We ran PBEsol on orthorhombic Sc5AsSe4(100) surface (Immm) (film 3.8 angstroms in thickness) (remark: doubtful: the cell's symmetry or starting geometry may have kept it from a lower structure) and found that its surface energy is 0.99 J/m².
When a neutral O interstitial (O_i) in rhombohedral Sc2Co3Pt (R-3m) (supercell of 24 atoms) is calculated with r2SCAN, the density of states within about 0.4 eV of the Fermi level is 0.576 states/eV per atom, the spin polarisation near the Fermi level is -36.17 %, the net spin moment of the cell is 13.86 μB and the largest spin moment on one atom is 1.681 μB.
We ran rVV10 on a neutral Te-site vacancy (V_Te) (site 5 of 5) in monoclinic Bi3SbSTe5 (Cm) (supercell of 30 atoms) and found that its mean outward shift of the defect site's first shell of neighbours is -0.141 Å and its largest shift of a host atom is 0.365 Å.
We ran HSE06 on the (100) surface of ScAgSe2 (P212121) (6.0 Å film) and found that its computed band gap is 2.03 eV.
When hexagonal TiNi6Ge6(10-11) surface (P6/mmm) (film 7.5 angstroms in thickness) is calculated with r2SCAN, the net moment is 0.00 μB per atom.
We ran MACE-MPA-0 (machine-learned potential) on orthorhombic Ti2CoNiSi2 (Pmc21) and found that its bulk modulus is 174 GPa.
We ran BEEF-vdW on tetragonal CaMgIn(100) surface (P4/nmm) (film 17.8 angstroms in thickness) and found that its work function is 3.53 eV.
When hexagonal Zr2In(11-20) surface (P63/mmc) (film 10.0 angstroms in thickness) is calculated with r²SCAN+rVV10+SOC, the density of states within about 0.2 eV of the Fermi level is 1.134 states/eV per atom.
When the (001) surface of Sr2P (Fd-3m) (9.3 Å film) is calculated with SevenNet-l3i5 (machine-learned potential), the surface energy is 0.36 J/m².
When monoclinic Cu7Al3(100) surface (C2/m) (film 12.8 angstroms in thickness) is calculated with HSE06 (remark: doubtful: it includes the strain energy of another functional's geometry), the surface energy is 1.64 J/m².
We ran r2SCAN on a Ni-for-Nb substitution (Ni_Nb) in fergusonite LaNbO4 (C2/c) (site fraction 1/4) and found that its computed widest gap near the Fermi level is 2.360 eV and its computed gap between filled and empty levels is 0.453 eV. In experiments on undoped LaNbO4 (monoclinic fergusonite, C2/c), the band gap is 4.35 eV (powder, UV-vis diffuse reflectance).
We ran PET-OMat-S (machine-learned potential) on Sb substituting for Mg (site 2 of 2) in Mg6CdZnO8 (Cmmm) (1 in 12) and found that its substitution energy is 6.54 eV.
We ran r²SCAN+SOC on a Na-for-Hf substitution (Na_Hf) (12-fold site) in tetragonal Hf5Te4 (I4/m) (site fraction 1/15) and found that its density of states within about 0.4 eV of the Fermi level is 0.526 states/eV per atom.
When orthorhombic Ir2Ni (Pnma) is calculated with r2SCAN, the density of states within about 0.4 eV of the Fermi level is 1.284 states/eV per atom.
We ran HSE06 on rhombohedral Sc2S3(10-10) surface (R-3c) (film 7.4 angstroms in thickness) and found that its electron affinity is 4.26 eV.
When neutral Rh on the Ir site (Rh_Ir) in tetragonal Nb2IrRh (P4/mmm) (supercell of 32 atoms) is calculated with r2SCAN, the mean outward shift of the defect site's first shell of neighbours is 0.005 Å and the largest shift of a host atom is 0.039 Å.
When a Sn-for-Ga substitution (Sn_Ga) (site 2 of 8) in trigonal ordered GaSe0.625S0.375 (P3m1) (site fraction 1/24) is calculated with LDA (remark: doubtful), the net spin moment of the cell is 0.001 μB and the largest spin moment on one atom is 0.000 μB.
We ran r2SCAN on tetragonal RuB(110) surface (I41md) (film 6.0 angstroms in thickness) and found that its surface energy is 2.80 J/m².
We ran PBEsol on a Mn-for-Sc substitution (Mn_Sc) in hexagonal ScTe (P63/mmc) (site fraction 1/16) and found that its substitution energy is 2.48 eV.
When ZnSiO3 (Pnc2) is calculated with SevenNet-l3i5+D3(BJ) (machine-learned potential) (remark: without LO-TO splitting), the top optical phonon is 790 cm⁻¹.
We ran PBEsol on neutral Rh on the Mg site (Rh_Mg) in tetragonal MgRh2PdB (P4/mmm) (30-atom host supercell, chemical potentials taken from the elemental phases) and found that its defect formation energy is 2.62 eV.
When cubic Co5Se8 (F-43m) is calculated with HSE06 (remark: doubtful: it includes the strain energy of another functional's geometry), the energy of formation is -0.25 eV per atom.
We ran r2SCAN on a neutral Mo-site vacancy (V_Mo) (site 3 of 3) in orthorhombic W4Mo3CrC8 (Amm2) (32-atom host supercell, chemical potentials taken from the elemental phases) and found that its defect formation energy is 6.00 eV.
We ran SevenNet-0 (machine-learned potential) on orthorhombic Sc3SeS2 (Immm) and found that its bulk modulus is 87 GPa.